r2SCAN+rVV10, from the Fermi surface run on Ge2AsTe4 (#12) finished: ⟨ωp⟩ = 3.33 eV
HSE run on GdVO4 (I41/amd), temperature: 300, grain: 20 finished: relative contribution of four-phonon processes to the scattering of heat-carrying modes at 300 K, from the Boltzmann transport equation with HSE06 = 6.2 %, κ-weighted median phonon MFP (HSE06, BTE, 300 K) = 35.9 nm
r²SCAN run on CsAu3Pb4 (#63) finished: K0 = 43 GPa
r²SCAN run on Cu5Ag (#123), (110) facet finished: specific surface energy = 1.45 J/m^2
r2SCAN+D4 run on alpha-GeTe (R3m) finished: mass density = 5.94 g/cm^3, energy relative to competing phases = 20 meV per atom; vs observed: density 6.17 g/cm³ (single crystal, 298 K)
r²SCAN run on LaYMn4Si4 (#123), (102) facet finished: electron work function = 3.56 eV
HSE06, with r2SCAN's spin-orbit correction and a shift set by hand run on chalcopyrite MgGeAs2, wavelength: 940, thickness: 600, diameter: 5, bias: 1.2, gap: HSE06, bands: hse06, shift: -0.18 (remark: with an input set by hand) finished: calculated bandgap of the photodiode absorber = 1.28 eV
r²SCAN run on RhSbAs (#14), (001) facet finished: specific surface energy = 1.10 J/m^2
a learned potential, harmonic, on a structure that the potential relaxed and DFT didn't run on SrBON (#167) finished: frequency of the softest zone-centre optic mode with a machine-learning interatomic potential (negative when imaginary) = 31 cm^-1, maximum phonon frequency at Γ from a machine-learned interatomic potential (no NAC) = 1320 cm^-1, phonon ω_min over cell-doubling q (ML potential, < 0 if imaginary) = 47 cm^-1, frequency of the most unstable phonon mode with a machine-learned interatomic potential (negative, or 0 if all modes are stable) = 0 cm^-1, highest phonon wavenumber calculated with a machine-learning force field = 1412 cm^-1, average vibrational frequency calculated with a machine-learned force field = 521 cm^-1
r2SCAN+rVV10 run on Cu2MgSiSe2S2 (C2) finished: magnetic moment = 0.00 μ_B/atom
HSE run on LaV3O9 (#11) finished: calculated E_gap = 4.20 eV
HSE06, of the electrons alone, at long wavelengths run on Sr4Nb2O9 (#14) finished: Δn = 0.064, n = 1.961
Boltzmann equation in r2SCAN+rVV10 run on CsTe4Se2 (#1) finished: fractional contribution of intermode tunnelling to κph at T = 300 K from the phonon Boltzmann equation in r2SCAN = 50.00 %, lattice thermal conductivity anisotropy ratio κ_max/κ_min at 300 K (BTE, r2SCAN) = 1.45, 300 K lattice thermal conductivity (LTC) in the lowest-κ direction from r2SCAN Boltzmann transport calculations = 0.20 W/mK, average frequency-normalised phonon linewidth at 300 K (Boltzmann transport, r2SCAN) = 7.50 %, mean κ_lat at T = 300 K obtained by solving the phonon Boltzmann equation with r2SCAN force constants = 0.24 W/mK
r²SCAN run on TiVS3 (#11) finished: formation enthalpy = -1.42 eV atom⁻¹
r²SCAN run on Mn2TiS4 (Cm) finished: largest local moment = 4.09 Bohr magnetons, volume magnetization μ0M = 0.00 T, magnitude of the spin polarisation of the Fermi-level density of states = 96 %, energy advantage of parallel spin alignment over the best alternative arrangement = -103 meV per magnetic atom
r2SCAN+U run on double perovskite Ba2NiMoO6 (Fm-3m) finished: largest local moment = 1.72 Bohr magnetons, volume magnetization μ0M = 0.00 T, energy advantage of parallel spin alignment over the best alternative arrangement = -14 meV per magnetic atom; vs observed: ordered moment 2.04 μB (for Ni, neutron powder diffraction)
r2SCAN0 run on Ba2ZnTeO6 (#225) finished: cell volume per atom = 13.3 Å^3/atom
r²SCAN run on Sc2SbO (#59) finished: mass density = 5.24 g/cm^3, energy relative to competing phases = 45 meV per atom, cohesion energy = 5.51 eV atom⁻¹, total DOS at the Fermi energy = 0.40 per eV per atom
r²SCAN run on ZrSiPo (#129) finished: mass density = 7.33 g/cm^3, energy relative to competing phases = 1 meV per atom, cohesion energy = 4.88 eV atom⁻¹, total DOS at the Fermi energy = 0.26 per eV per atom
r2SCAN+rVV10 run on InSb finished: magnetic moment = 0.00 μ_B/atom
r2SCAN+DMFT at 600 K with no U on the anions run on Ni2SiO4 (#227), double counting: following, bands: r2scan, kelvin: 600, wavelength: 633 finished: paramagnetic band gap in the DMFT optical calculation = 4.4 eV, 633 nm optical reflectivity within DMFT = 9 %, DMFT absorption coefficient at 633 nm = 0.0 per μm, E(α = 5 μm⁻¹) in DMFT (insulator) = 5.2 eV, solar absorptance αs of a 200 nm thick film (DMFT) = 0.0 %
HSE run on Y2PtSe (P63/mmc) finished: calculated E_gap = 0.00 eV
HSE run on Na3BS3 (#15) finished: calculated E_gap = 3.61 eV
r²SCAN run on Li2SiS3 (Cmc21) finished: magnetic moment = 0.00 μ_B/atom